Computed values

According to r2SCAN, NaCaSeCl (space group R3m) has a ρ of 2.907 g/cc, an average nearest-neighbor distance of 2.884 Å, an a of 4.191 Å, a c of 20.00 Å and a mean bond length between the Ca site and its 6 nearest neighbours of 2.900 Å. According to PBEsol, CoPt4 (space group I4/m) has an electronic density of states near the Fermi level (within about 0.2 eV) of 1.343 states/eV per atom, an electron spin polarization in an energy window around E_F of -18.00 %, a polycrystalline shear modulus in the Voigt-Reuss-Hill approximation of 96.34 GPa, a VRH-averaged elastic modulus E of 258.3 GPa, a stiffness matrix element C11 of 378.9 GPa and a stiffness matrix element C12 of 200.9 GPa. According to LDA+U, CaZn (space group Pm-3m) has an average volume per atom of 22.3 Å³ per atom. At the HISS level, Cd4SnSe2Te3 (space group R3m) shows a calculated E_g of 0.00 eV. According to PET-OMat-S+D3(BJ) (machine-learned potential), LiHgI3 (space group C2/m) (remark: without LO-TO splitting) has a top zone-centre optical mode of 254 cm-1. At the PET-MAD-S 1.6 (machine-learned potential) level, Ba2CN2BrI (space group Cm) shows an average volume per atom of 29.1 Å³ per atom. According to PBEsol, NiAg2Sn2 (space group P-6m2) has a stiffness matrix element C33 of 179.6 GPa, a stiffness matrix element C44 of 34.92 GPa, a Poisson's ratio (Hill) of 0.332, a polycrystalline longitudinal sound velocity of 4.114 km s⁻¹, a polycrystalline shear wave velocity of 2.064 km s⁻¹ and a Debye temperature from elastic constants of 260.1 K. According to DD-PBE0, FrLi3S2 (space group P-3m1) ((10-10)-plane biaxial strain: +2%, cell clamped out of plane) has a calculated E_g of 4.95 eV. According to HSE06, B19 VPt (-1.6% [010] uniaxial strain) has a calculated E_g of 0.00 eV. According to r2SCAN, diamond-cubic Ge (space group Fd-3m) has an a of 5.675 Å, a ρ of 5.280 g/cc, an average nearest-neighbor distance of 2.457 Å and a minimum nearest-neighbour distance for Ge of 2.457 Å. Experiment gives it a = 5.658 Å (diamond cubic, literature value) and a density of 5.33 g/cm³ (300 K). At the PET-OMat-S (machine-learned potential) level, W2VSi6 (space group C222) shows a bulk modulus B_0 of 202 GPa. At the HSE06 level, K3Ag3Bi2 (space group R-3m) shows a calculated lowest direct bandgap of 1.590 eV and a hole effective mass (harmonic mean over directions) of 0.554 m_e. According to HSE06, Mo3PdSe8 (space group R-3) has a calculated E_g of 0.00 eV. At the PET-OMat-S (machine-learned potential) level, Ca3AuIn2 (space group P4/mmm) (remark: doubtful: it relaxed to a cell whose proportions differ from the given one's by over 8%) shows an average volume per atom of 27.1 Å³ per atom. At the PBEsol level, BaPb2Te3 (space group P-3m1) shows a bulk modulus B_0 of 40 GPa. At the OFR2 level, MgRh2NiC (space group P4/mmm) shows an electronic density of states near the Fermi level (within about 0.2 eV) of 0.282 states/eV per atom.